* Cd6S5Se (P-3m1): GGA-PBEsol elastic constant C44 40.65 GPa, Poisson's ratio (Hill average) 0.308, longitudinal speed of sound in a polycrystal 4.566 km/s, transverse speed of sound in a polycrystal 2.407 km/s, elastic Debye temperature 294.4 K
* Cd2PCl (R3m): PBE+D3(BJ) elastic constant C44 4.58 GPa
* TaMoCo4 (P-6m2): MACE-MPA-0 (machine-learned potential) elastic constant C44 74.52 GPa, Poisson's ratio (Hill average) 0.328, longitudinal speed of sound in a polycrystal 5.402 km/s, transverse speed of sound in a polycrystal 2.731 km/s, elastic Debye temperature 392.8 K
* Tl2Te5 (I4/m): GGA-PBEsol elastic constant C44 5.13 GPa, longitudinal speed of sound in a polycrystal 2.092 km/s
* LiNiGaCl6 (P-31c): MACE-MPA-0 (machine-learned potential) (remark: not the ground state) elastic constant C44 21.79 GPa, Poisson's ratio (Hill average) 0.297, longitudinal speed of sound in a polycrystal 4.654 km/s, transverse speed of sound in a polycrystal 2.499 km/s, elastic Debye temperature 307.2 K
* Fe3Co2Ni (P4/mmm): EAM (force field) elastic constant C44 120.2 GPa
* Cu: GGA-PBEsol elastic constant C44 92.12 GPa, Poisson's ratio (Hill average) 0.341, longitudinal speed of sound in a polycrystal 5.122 km/s, transverse speed of sound in a polycrystal 2.515 km/s, elastic Debye temperature 374.2 K [measured: C44 75 GPa (single crystal, 300 K), Poisson's ratio 0.36 (commercially pure), longitudinal speed of sound 4759 m/s (293 K), transverse speed of sound 2.26 km/s (mean value), Debye temperature 315 K (3-layer polytype, calorimetric, Debye curve fitted where Cm = half of 3R)]
* Fe2Co3Au3 (P4mm): EAM (force field) (remark: doubtful: it relaxed to a cell whose proportions differ from the given one's by over 8%) elastic constant C44 83.97 GPa, Poisson's ratio (Hill average) 0.384, longitudinal speed of sound in a polycrystal 4.099 km/s, transverse speed of sound in a polycrystal 1.780 km/s, elastic Debye temperature 252.5 K
* SnSi5 (P3m1), cell parameters taken from GeSi5: GGA-PBE elastic constant C44 44.88 GPa
* body-centered cubic Ta: GGA-PBE elastic constant C44 76.94 GPa, Poisson's ratio (Hill average) 0.348, longitudinal speed of sound in a polycrystal 4.145 km/s, transverse speed of sound in a polycrystal 1.999 km/s, elastic Debye temperature 254.0 K [measured: C44 81.8 GPa (single crystal, 298 K), Poisson's ratio 0.35 (body-centered cubic), longitudinal speed of sound 4159 m/s, or 4.159 km/s (293 K), transverse speed of sound 2.09 km/s (polycrystal), Debye temperature 240 K (bcc)]
* Na (Im-3m): GGA-PBE elastic constant C44 6.09 GPa, Poisson's ratio (Hill average) 0.344 [measured: C44 4.2 GPa (cubic, single crystal, 298 K, adiabatic), Poisson's ratio 0.342 (bcc)]
* ordered Cd0.5Hg0.5Te (P-4m2): PET-OMat-S (machine-learned potential) elastic constant C44 19.17 GPa, Poisson's ratio (Hill average) 0.322, longitudinal speed of sound in a polycrystal 2.806 km/s, transverse speed of sound in a polycrystal 1.438 km/s, elastic Debye temperature 144.3 K
* NiAgCu2 (R-3m): MACE-MPA-0 (machine-learned potential) elastic constant C44 39.37 GPa, Poisson's ratio (Hill average) 0.340, longitudinal speed of sound in a polycrystal 4.466 km/s, transverse speed of sound in a polycrystal 2.197 km/s, elastic Debye temperature 309.5 K
* anti-CdI2-type Ag2F: SevenNet-0 (machine-learned potential) elastic constant C44 22.10 GPa, Poisson's ratio (Hill average) 0.402, longitudinal speed of sound in a polycrystal 3.692 km/s, transverse speed of sound in a polycrystal 1.497 km/s, elastic Debye temperature 202.0 K
* Ga7N4P3 (R3m): PET-OMAD-S (machine-learned potential) elastic constant C44 50.80 GPa
* In2GaAs3 (P3m1): GGA-PBEsol elastic constant C44 26.59 GPa